Within r2SCAN+D4, PtTe2 in P-3m1 is found to have a volume of 25 Å³ per atom. Experiment gives it a volume of 24.43 Å³/atom (diffraction).